DFT results

At the PBE+U level, CdCoF<sub>5</sub>Rb [Imma] shows a maximum spin magnetic moment on a single atom of 2.780 μ_B.

According to MACE-MPA-0 (machine-learned potential), CdIn2SnO6 [P-6m2] has a cell volume per atom of 14.4 Å³ per atom.

According to rigid-ion Morse (force field), 2H delafossite AlCuO<sub>2</sub> (uniaxial [0001] strain of -3%) has a strain energy of 23.14 meV atom⁻¹ and an axial stress under uniaxial loading (tensile positive) of -25.95 GPa.

According to MACE-MPA-0 (machine-learned potential), ilmenite-type GeO<sub>3</sub>Zn has an E<sub>f</sub> of -1.70 eV/atom.

At the r2SCAN meta-GGA level, rhombohedral CrAuS2 [R-3m] shows a hole effective mass m<sub>h</sub>* harmonically averaged over directions of 0.490 m_0 and a maximum spin magnetic moment on a single atom of 2.772 μ_B.

At the GFN1-xTB (tight binding) level, wurtzite GaP [P63mc] shows a Voigt–Reuss–Hill shear modulus of 39.51 GPa, an isotropic Young's modulus in the Voigt–Reuss–Hill (VRH) scheme of 99.57 GPa, an energy relative to zinc blende of 7.11 meV atom⁻¹, a Poisson's ratio (Voigt–Reuss–Hill average) of 0.260, an empirical Vickers hardness estimate of 5.967 GPa and a longitudinal wave speed c<sub>L</sub> in a polycrystal of 5.729 km s⁻¹. As measured, GaP (F-43m) has a shear modulus of 56 GPa (polycrystal, 298 K), a Young's modulus of 142 GPa, a Poisson's ratio of 0.31 (single crystal), a nanoindentation hardness of 12.5 GPa and a longitudinal speed of sound of 6.32 km/s (298 K).

According to GGA-PBE, GeNiPtSi [Pmn2<sub>1</sub>] (+0.8% (100) biaxial strain) has a cell length a of 3.533 angstrom, a cell parameter along the b axis of 5.555 angstrom, a c lattice constant of 6.022 angstrom, a volumetric mass density of 9.962 g/cc, a mean nearest-neighbour distance of 2.398 angstrom and a minimum first-shell distance around Ni of 2.438 angstrom.

At the Stillinger-Weber (force field) level, Hg2Cd2SeSTe2 [Pmm2] (-0.5% biaxial strain in the (001) plane) shows a cell volume per atom of 29.8 Å³ per atom.

According to GGA-PBEsol, GeN<sub>4</sub>Si<sub>2</sub> [Pm] (under an applied pressure of 6 GPa) has a cell length a of 7.683 angstrom, a cell parameter along the b axis of 2.944 angstrom, a c lattice constant of 7.699 angstrom, a volumetric mass density of 4.059 g/cc, a mean nearest-neighbour distance of 1.741 angstrom and a minimum first-shell distance around Si of 1.710 angstrom.

According to GGA-PBEsol, willemite-II N<sub>4</sub>Si<sub>3</sub> has an E<sub>f</sub> of -1.18 eV/atom. Measurements on N4Si3 (P63) find a formation enthalpy of -828 kJ/mol (powder, 298.15 K, fluorine combustion calorimetry).

At the r2SCAN meta-GGA level, Mg<sub>2</sub>O<sub>3</sub>Zn [P-6m2] shows a cell volume per atom of 11.1 Å³ per atom.

According to GGA-PBEsol, spinel Mn<sub>2</sub>O<sub>4</sub>Zn (remark: not the ground state) has a magnetization M of 1.14 μB per atom.

According to GGA-PBEsol, FeO<sub>6</sub>Pb<sub>2</sub>Ta [Fm-3m] has a maximum spin magnetic moment on a single atom of 4.001 μ_B. In the lab, FeO6Pb2Ta (alloy, R3m) shows an ordered moment of 3.08 μB (for Fe, 10 K, neutron powder diffraction).

At the r2SCAN meta-GGA level, CaCd<sub>2</sub>Mg<sub>2</sub>S<sub>6</sub>Zn [Cm] shows a calculated band-gap energy of 2.64 eV.

According to HSE06@PBE, rhombohedral Cl<sub>3</sub>CsGe (-0.75% (0001) biaxial strain) has a calculated direct band gap of 2.722 eV.

According to GGA-PBEsol, CrNbS<sub>4</sub> [Cmmm] has a cell volume per atom of 18.3 Å³ per atom.

At the GGA-PBE level, Co<sub>11</sub>Ru [Pmm2] (-3% biaxial (001) strain at constant perpendicular cell length) shows a magnetization M of 1.34 μB per atom.

At the PET-OMat-S (machine-learned potential) level, AlHf [P4/mmm] shows a Voigt–Reuss–Hill shear modulus of 52.44 GPa, an isotropic Young's modulus in the Voigt–Reuss–Hill (VRH) scheme of 134.8 GPa, an elastic modulus C<sub>11</sub> of 178.0 GPa, an elastic modulus C<sub>12</sub> of 62.99 GPa, an elastic modulus C<sub>13</sub> of 74.04 GPa and an elastic modulus C<sub>33</sub> of 163.2 GPa.

According to AM05, Al<sub>3</sub>Zn [Pm-3m] has a near-Fermi-level density of states (DOS, window half-width ≈ 0.2 eV) of 0.360 states/eV per atom and an average Fermi velocity of 14.50 10⁵ m/s.

At the GGA-PBE level, Al<sub>2</sub>InN<sub>4</sub>Y [Pm] shows a cell volume per atom of 13.5 Å³ per atom.

At the GGA-PBE level, CTa [Fm-3m] (keeping the VC lattice) shows an elastic modulus C<sub>44</sub> of 236.3 GPa, a Poisson's ratio (Voigt–Reuss–Hill average) of 0.290, a longitudinal wave speed c<sub>L</sub> in a polycrystal of 8.382 km s⁻¹, a shear sound speed (polycrystalline) of 4.559 km s⁻¹ and an elastic-constant Debye temperature T<sub>D</sub> of 728.4 K. When unstrained CTa (NaCl type, Fm-3m) is measured, the Debye temperature is 616 K (calorimetric). When unstrained CTa (face centered cubic, Fm-3m) is measured, the Poisson's ratio is 0.24.

According to GGA-PBE, NbO<sub>4</sub>Sc [P-4m2] (under an applied pressure of 2 GPa) has a hole effective mass m<sub>h</sub>* harmonically averaged over directions of 1.366 m_0.

At the GGA-PBEsol level, Ta2CN [P3m1] (remark: doubtful) shows an E<sub>f</sub> of -0.43 eV/atom.

According to r2SCAN meta-GGA, B<sub>4</sub>CoFeMn<sub>2</sub> [Pm] has a near-Fermi-level density of states (DOS, window half-width ≈ 0.2 eV) of 0.405 states/eV per atom, a spin polarisation of the electronic states near the Fermi level of -52.19 % and a maximum spin magnetic moment on a single atom of 1.874 μ_B.